crystal	space group	system	method	remark	maximum zone-center phonon frequency (no LO-TO splitting) [cm^-1]	expt.
Ge$_{3}$SiO$_{8}$	Cmmm	(100)-plane biaxial strain: +1.5%	DFT (PBE)	without LO-TO splitting	791	-
Mn2FePtPd4	Pmm2	-	MACE-MPA-0 (machine-learned potential)	not the ground state; without LO-TO splitting	225	-
CuCo$_{2}$Fe	P4/mmm	-	EAM (force field)	without LO-TO splitting	299	-
SiS$_{2}$	P2$_{1}$/c	(100)-plane biaxial strain: +0.5%	PBE+D3(BJ)	without LO-TO splitting	590	unstrained SiS2 (bulk chain structure of edge-sharing tetrahedra, Ibam): highest zone-centre phonon 630 cm⁻¹ (Raman)
In$_{3}$BP$_{4}$	P-43m	-	GFN1-xTB (tight binding)	without LO-TO splitting	468	-
CuAu-ordered GaInP$_{2}$	P-4m2	-	DFT (PBEsol)	without LO-TO splitting	337	GaInP2 (alloy, F-43m): highest zone-centre phonon 372 cm⁻¹ (infrared transmission)
TiMgO$_{3}$	Imma	-	CHGNet 0.3.0 (machine-learned potential)	without LO-TO splitting	678	TiMgO3 (R-3): highest zone-centre phonon 714 cm⁻¹ (powder, 293 K, Raman spectroscopy)
Hf$_{3}$WO$_{8}$	Cmmm	-	MACE-MPA-0 (machine-learned potential)	without LO-TO splitting	709	-
AgScF4	R-3m	-	SevenNet-0 (machine-learned potential)	without LO-TO splitting	447	-
W$_{2}$VTi	P2/m	-	PET-OMat-S (machine-learned potential)	without LO-TO splitting	264	-
2H-SiC	P63mc	+2% biaxial strain in the (11-20) plane, other dimensions held	DFT (PBEsol)	without LO-TO splitting	782	unstrained SiC (3-layer polytype, F-43m): highest zone-centre phonon 795 cm⁻¹ (Raman)
PbGe5C6	P3m1	-	PET-MAD-S 1.6 (machine-learned potential)	without LO-TO splitting	758	-
CoAg	P-6m2	-	SevenNet-l3i5 (machine-learned potential)	without LO-TO splitting	238	-
rutile-type ZrO$_{2}$	P4$_{2}$/mnm	(100)-plane biaxial strain: +2.4%, cell clamped out of plane	DFT (PBE)	without LO-TO splitting	699	unstrained ZrO2 (monoclinic, P21/c): highest zone-centre phonon 757 cm⁻¹ (highest Raman-active mode, Raman spectroscopy)
InSc$_{2}$N$_{3}$	P-3m1	-	PET-MAD-S 1.6 (machine-learned potential)	without LO-TO splitting	652	-
YTlBr4	Cmmm	+0.75% uniaxial strain along [001]	DFT (PBEsol)	without LO-TO splitting	194	-